Simulation summary

r²SCAN run on trigonal CaLuNi₂As₂ (P-3m1) finished: 300 K lattice-scattering resistivity in the basal plane = 11.79 uOhm cm, electron-phonon coupling strength λ = 0.199, electron mean free path λ (300 K) = 12.70 nm
SevenNet-0 (machine-learned potential) run on rhombohedral Ga₄Al₃PAs₆ (R3m), -3% uniaxial strain along [0001] finished: volume per atom = 22.9 A^3/atom
AM05 run on tetragonal SrNbO₃ (P4/mbm) (remark: doubtful: it includes the strain energy of another functional's geometry) finished: formation energy from the elements = -2.83 eV per atom
SevenNet-l3i5 (machine-learned potential) run on CaGaH5 (P21), +2% biaxial strain in the (001) plane finished: lowest zone-center optical phonon frequency (negative if imaginary) = 59.07 1/cm
r²SCAN run on tetragonal PtZnC₄N₄ (P4₂/mcm) finished: cell parameter a = 5.361 Å, lattice parameter c = 13.42 Å, calculated density = 3.140 g/cm³, mean NN distance = 1.316 Å [experimental value: a = 5.359, c = 13.455 Å (single crystal, 291 K, single-crystal X-ray diffraction)]
HSE06 run on tetragonal Pt₃Ni₂Au (P4/mmm), at 10 GPa finished: calculated band gap Eg = 0.00 eV
HSE06 run on TiMoCN (I-4m2) finished: average DOS within approximately ±0.2 eV of the Fermi level = 0.444 states/eV per atom
r²SCAN run on orthorhombic Nb₁₁Cu (Immm) (remark: without LO-TO splitting) finished: ω_max(Γ) = 232 1/cm